DFT results

When Ge18Si5 (space group I-43m, #217) is calculated with r²SCAN, the atomic volume is 24.3 Å³/atom.

We ran r²SCAN+rVV10 on Cd2ZnBe7Te10 (space group C2, #5) and found that its atomic volume is 25.0 Å³/atom.

We ran r²SCAN on Ni3Rh8 (space group C2/m, #12) and found that its atomic volume is 13.1 Å³/atom.

When Ba2BiMgO6 (space group Fm-3m, #225) is calculated with r²SCAN+rVV10, the atomic volume is 14.3 Å³/atom.

When Sn5Sb6 (space group R-3m) is calculated with r²SCAN, the atomic volume is 29.6 Å³/atom.

We ran HSE06+D3 on SmSbS3 (space group Pnma, #62) and found that its atomic volume is 21.4 Å³/atom.

We ran r²SCAN on LiMgTa2HO4 (space group P-6c2) and found that its atomic volume is 10.7 Å³/atom.

We ran r²SCAN+rVV10 on tin monosulfide (SnS) (space group Ama2, #40) and found that its atomic volume is 24.4 Å³/atom. Experiment gives SnS (Pnma) a volume of 24.54 Å³/atom (diffraction).

We ran r²SCAN+rVV10 on Ni3In2Se (space group P-6m2) and found that its atomic volume is 16.2 Å³/atom.

We ran HSE06 on Ra2TiSnO6 (space group Fm-3m, #225) and found that its atomic volume is 13.8 Å³/atom.

When BAsO3 (space group Pna21, #33) is calculated with r²SCAN, the atomic volume is 13.7 Å³/atom.

When Cr3Al2Ge4 (space group C2) is calculated with r²SCAN, the atomic volume is 14.0 Å³/atom.

When ErCuO2 (space group P63/mmc) is calculated with HSE06, the atomic volume is 14.9 Å³/atom.

We ran r²SCAN+U on Bi2MnTiO6 (space group Pc, #7) and found that its atomic volume is 13.2 Å³/atom.

We ran r²SCAN on MoRuGe (space group F-43m, #216) and found that its atomic volume is 16.7 Å³/atom.

When TiNb4MoSn2 (space group P-4m2, #115) is calculated with r²SCAN, the atomic volume is 18.1 Å³/atom.